- zinc-blende CoO: r2SCAN+U volume 11.9 Å³ per atom [measured: CoO (Fm-3m): volume 9.71 Å³/atom (diffraction)]
- monoclinic LuWO₄ (P2/c): r2SCAN volume 11.8 Å³ per atom
- cubic LiCu₂ (Fd-3m): r2SCAN+rVV10 volume 13.2 Å³ per atom
- monoclinic Sr₅Ga₆O₁₄ (P2₁/c): HSE06 volume 14.6 Å³ per atom
- orthorhombic TmGaS₃ (Ama2): HSE06+D3 volume 23.6 Å³ per atom
- orthorhombic Gd₃AlO₆ (Cmc2₁): r2SCAN+rVV10 volume 13.5 Å³ per atom
- cubic BaMg₂₄Zn₇S₃₂ (P-43m): r2SCANh volume 22.4 Å³ per atom
- rhombohedral In₃Se₄ (R-3m): optB86b-vdW volume 29.3 Å³ per atom